compound  symmetry  functional  result  lab value
trigonal K2Mg3Mo6O16  P-3m1  DFT-HSE06  computed smallest valence-to-conduction band separation at the same k-point 2.82 eV  -
monoclinic RbHfAsS  P2_1/m  DFT-HSE06  computed smallest valence-to-conduction band separation at the same k-point 0.80 eV; computed E_gap with SO coupling 0.79 eV  -
triclinic BaSi7P10  P1  DFT-HSE06  computed smallest valence-to-conduction band separation at the same k-point 1.44 eV  -
orthorhombic Sr2SnTe4  Ama2  r²SCAN+rVV10  computed smallest valence-to-conduction band separation at the same k-point 1.17 eV  -
Sn2Nb2O7 pyrochlore  -  DFT-HSE06  computed smallest valence-to-conduction band separation at the same k-point 1.76 eV; computed E_gap with SO coupling 1.52 eV  band gap = 2.22 eV (pyrochlore, cubic, powder, UV-vis diffuse reflectance)
W3Mo6Se4S38  C2  HSE06+D3  computed smallest valence-to-conduction band separation at the same k-point 2.31 eV; computed E_gap with SO coupling 2.24 eV; mass density 3.82 g/cm^3; formation energy ΔE_cp relative to the most competing phases 51 meV per atom  -
monoclinic LiCdAlTe3  Cm  DFT-HSE06  computed smallest valence-to-conduction band separation at the same k-point 2.17 eV; computed E_gap with SO coupling 1.98 eV; mass density 4.64 g/cm^3; formation energy ΔE_cp relative to the most competing phases 20 meV per atom  -
tetragonal Ca2ZnSb2  I-42d  DFT-HSE06  computed smallest valence-to-conduction band separation at the same k-point 0.95 eV; computed E_gap with SO coupling 0.33 eV  -